Q: What does r2SCAN meta-GGA give for Ge3Si (space group P3m1)?
A: The formation energy from the elements is 0.03 eV atom⁻¹.

Q: What does rev-vdW-DF2 give for a sheet of GeSb2Te4 (remark: doubtful)?
A: The CBM depth below vacuum is 4.36 eV.

Task: estimate the r2SCAN meta-GGA result for calcite lutetium borate.
Answer: a-axis length 4.927 Å, c-axis lattice parameter 16.18 Å, density 6.847 g/cc, mean nearest-neighbour (NN) spacing 1.552 Å, shortest O–neighbor distance in the first coordination shell 1.380 Å and longest O–X distance (X = first-shell neighbor) 1.380 Å
Experiment gives it a = 4.914, c = 16.21 Å (powder diffraction). Experiment gives LuBO3 (phase not stated) a density of 6.9 g/cm³.

Q: What does PBE+D3(BJ)+SOC give for Sn2SSe3 (space group P3m1)?
A: The near-Fermi-level density of states (DOS, window half-width ≈ 0.2 eV) is 0.405 states/eV per atom.